La6ZnSnC2 (P4/mmm) was studied in SevenNet-l3i5 (machine-learned potential), where its volume equals 28.5 Å³/atom.

Within PBEsol, ZrSF2 (P4/mmm, No. 123) is found to have a volume of 21.0 Å³/atom.

ordered Ga0.6Al0.4Sb (R3m, No. 160) (+3% [1-100] uniaxial strain) was studied in MACE-MPA-0 (machine-learned potential), where its volume equals 30.3 Å³/atom.

Experimentally, unstrained HfSiO4 (I41/amd) has a volume of 10.73 Å³/atom (diffraction). HfSiO4 (hafnium orthosilicate) (I-4m2, No. 119) ((001) in-plane biaxial strain of +0.75%) was studied in SevenNet-l3i5 (machine-learned potential), where its volume equals 11.6 Å³/atom.

ordered VSe0.5S0.5 (Pmmn, No. 59) was studied in PBEsol, where its volume equals 14.1 Å³/atom.

ordered In0.75Al0.25As0.25Sb0.75 (Pmm2, No. 25) was studied in PET-OMAD-S (machine-learned potential), where its volume equals 31.5 Å³/atom.

Within PET-OMat-S (machine-learned potential), CSi7 (Amm2, No. 38) (+1% [010] uniaxial strain) is found to have a volume of 17.7 Å³/atom.

Within rigid-ion Morse (force field), Ba2ZrTiO6 (Fm-3m) (-0.5% uniaxial strain along [001]) is found to have a volume of 13.7 Å³/atom.

TiAl (P-6m2) (+2% biaxial strain in the (0001) plane) was studied in PBE, where its volume equals 17.1 Å³/atom.

Within PET-OMAD-S+D3(BJ) (machine-learned potential), KBaHfBiO6 (F-43m, No. 216) (P = 12 GPa) is found to have a volume of 13.2 Å³/atom.

Ga4PAs2Sb (Pm) (-1% biaxial strain in the (100) plane) was studied in PET-OMat-S (machine-learned potential), where its volume equals 24.2 Å³/atom.

Within Stillinger-Weber (force field), ordered Cd0.5Zn0.5Se (R3m, No. 160) is found to have a volume of 25.1 Å³/atom.

In experiments on Cr2Se3 (R-3), the volume is 19.49 Å³/atom (diffraction). Cr2Se3 (R-3) was studied in MACE-MPA-0 (machine-learned potential), where its volume equals 20.8 Å³/atom.

Experimentally, NbN (Fm-3m) has a volume of 10.50 Å³/atom (diffraction). NbN (niobium mononitride) (I41md, No. 109) was studied in SCAN, where its volume equals 10.8 Å³/atom.

As measured, unstrained MgCl2 (R-3m) has a volume of 21.88 Å³/atom (diffraction). Within PBE+D3(BJ), chloromagnesite (magnesium dichloride) ((0001) in-plane biaxial strain of +3%) is found to have a volume of 23.0 Å³/atom.

In the lab, unstrained BaTiO3 (Pm-3m) shows a volume of 12.86 Å³/atom (diffraction). Within rigid-ion Morse (force field), cubic perovskite BTO (-3.6% [110] uniaxial strain) is found to have a volume of 12.6 Å³/atom.